{"compound": "SiO₂", "space_group": "I4̄m2, tetragonal", "system": "substitutional bismuth on the silicon site (BiSi) (site 2 of 2), x_Bi = 20%", "method": "PBE", "net spin moment of the cell [μB]": 1, "largest spin moment on one atom [μB]": 0.189}
{"compound": "Hf₂Zr₃TaN₆", "space_group": "P3m1, trigonal", "system": "substitutional niobium on the hafnium site (NbHf) (site 2 of 2), x_Nb = 25%", "method": "PBEsol", "density of states within about 0.4 eV of the Fermi level [states/eV per atom]": 0.326}
{"compound": "ordered Hf₀.₇₅Zr₀.₂₅O₂", "space_group": "I4̄2m, tetragonal", "system": "neutral hydrogen in an interstitial position (Hᵢ), 24-atom simulation cell", "method": "r²SCAN", "remark": "doubtful", "net spin moment of the cell [μB]": 0.309, "largest spin moment on one atom [μB]": 0.030}
{"compound": "NiAl", "system": "(110)-cut slab, around 10 Å in thickness", "method": "PBE", "density of states within about 0.2 eV of the Fermi level [states/eV per atom]": 0.498}
{"compound": "Mg₅Al₃", "space_group": "Amm2, orthorhombic", "method": "MEAM (force field)", "shear modulus (Hill average) [GPa]": 20.43, "Young's modulus (Hill average) [GPa]": 53.50, "highest zone-centre vibration of the computed cell [cm⁻¹]": 304.9, "energy of mixing from Mg and Al in the P63/mmc structure [meV/atom]": -1.684, "Poisson's ratio (Hill average)": 0.309, "longitudinal speed of sound in a polycrystal [km/s]": 6.033}
{"compound": "Ni", "space_group": "R3̄m, rhombohedral", "system": "neutral vacancy (VNi), (111)-oriented, in-plane biaxial strain of +1.6%, supercell size 27 atoms", "method": "PBE", "density of states within about 0.4 eV of the Fermi level [states/eV per atom]": 1.568, "spin polarisation near the Fermi level [%]": -72.07, "net spin moment of the cell [μB]": 17.4, "largest spin moment on one atom [μB]": 0.750}
{"compound": "alpha-GeTe(112̄0)", "system": "12.5 Å thick", "method": "HSE06@PBE", "calculated band gap [eV]": 0.9, "experimental value": "bulk GeTe (distorted rock salt, R3m): band gap = 0.6 eV"}
{"compound": "ordered Ga₀.₅Al₀.₅", "space_group": "Pm, monoclinic", "method": "r²SCAN", "density of states within about 0.4 eV of the Fermi level [states/eV per atom]": 0.337}
{"compound": "LiZnPS₄", "space_group": "I4̄, tetragonal", "system": "neutral zinc antisite on the phosphorus site (ZnP), 35-atom host supercell, chemical potentials taken from the elemental phases", "method": "LDA", "formation energy [eV]": 3.5}
{"compound": "ordered AlP₀.₂As₀.₆Sb₀.₂(112̄0)", "space_group": "R3m, rhombohedral", "system": "6.1 Å thick", "method": "LDA", "ionization potential [eV]": 5.2}
{"compound": "CuGaSSe(010)", "space_group": "Cc, monoclinic", "system": "15.4 Å thick", "method": "PBE", "electron affinity [eV]": 4.2}
{"compound": "ordered AgBr₀.₅I₀.₅", "space_group": "P4mm, tetragonal", "method": "PBE+D3(BJ)", "density [g/cm³]": 6.327, "mean distance to the nearest neighbour [Å]": 2.800, "mean distance from Br to its 4 nearest neighbours [Å]": 2.780}
{"compound": "ordered Mg₀.₅Cd₀.₅S₀.₅Se₀.₅", "space_group": "P3m1, trigonal", "method": "PBEsol", "volume [Å³/atom]": 25}
{"compound": "WMoS4", "space_group": "P-6m2", "system": "Fe substituting for Mo, under +2% of biaxial strain in the (0001) plane, 1 in 4", "method": "HSE06", "remark": "doubtful: the moment doesn't fit the electron count, so bands are partly filled on this k-mesh", "calculated gap between filled and empty levels [eV]": 0.000, "net spin moment of the cell [μB]": 2.494, "largest spin moment on one atom [μB]": 3.096}
{"compound": "GeSi₂N₄", "space_group": "I4̄2d, tetragonal", "system": "substitutional vanadium on the germanium site, sublattice concentration 1/4", "method": "MACE-MPA-0 (machine-learned potential)", "substitution energy [eV]": -0.7}
{"compound": "PtSTe", "space_group": "P-3m1", "system": "Bi substituting for Te, 1 in 8", "method": "r2SCAN+D3(BJ)", "lattice constant a [Å]": 3.804, "lattice constant c [Å]": 10.04, "mean distance from the doped site to its 3 nearest neighbours [Å]": 2.764, "change in volume per atom [%]": 0.438}
{"compound": "ordered AlP₀.₂₅As₀.₇₅", "space_group": "Cm, monoclinic", "system": "neutral aluminum antisite on the phosphorus site (AlP) (site 2 of 2), 32-atom host supercell, chemical potentials taken from the elemental phases", "method": "PBE", "formation energy [eV]": 3.9}
{"compound": "ordered PbZr₀.₅Ti₀.₅O₃", "space_group": "Pmm2, orthorhombic", "method": "PBEsol", "lattice constant a [Å]": 4.008, "lattice constant b [Å]": 7.932, "lattice constant c [Å]": 4.274}
{"compound": "A-La₂O₃", "system": "neutral missing oxygen atom (VO) (4-fold site), supercell of 30 atoms, under lanthanum-rich conditions", "method": "PBE", "remark": "doubtful: it includes the strain energy of another functional's geometry", "formation energy [eV]": 0.8}
{"compound": "ordered PbS₀.₆Se₀.₄(010)", "space_group": "Immm, orthorhombic", "system": "12.2 Å thick", "method": "HSEsol", "calculated smallest direct gap [eV]": 1.744}
{"compound": "SrCu₂As₂", "space_group": "P3̄m1, trigonal", "system": "substitutional sulfur on the arsenic site (SAs), x_S = 16.7%", "method": "r²SCAN", "density of states within about 0.4 eV of the Fermi level [states/eV per atom]": 0.605}
{"compound": "Ga₃Te₂Se", "space_group": "Cm, monoclinic", "system": "atomically thin sheet, thickness 1 layer", "method": "PBE+D3(BJ)", "remark": "doubtful", "electron affinity [eV]": 3.7}
{"compound": "ordered In₀.₅Ga₀.₅As(100)", "space_group": "C2, monoclinic", "system": "8.4 Å thick", "method": "PBEsol", "remark": "doubtful: it includes the strain energy of another functional's geometry", "surface energy [J/m2]": 0.6}
{"compound": "TiNbRu₂(110)", "space_group": "P4/mmm, tetragonal", "system": "8.6 Å thick", "method": "PBEsol", "surface energy [J/m2]": 2.5}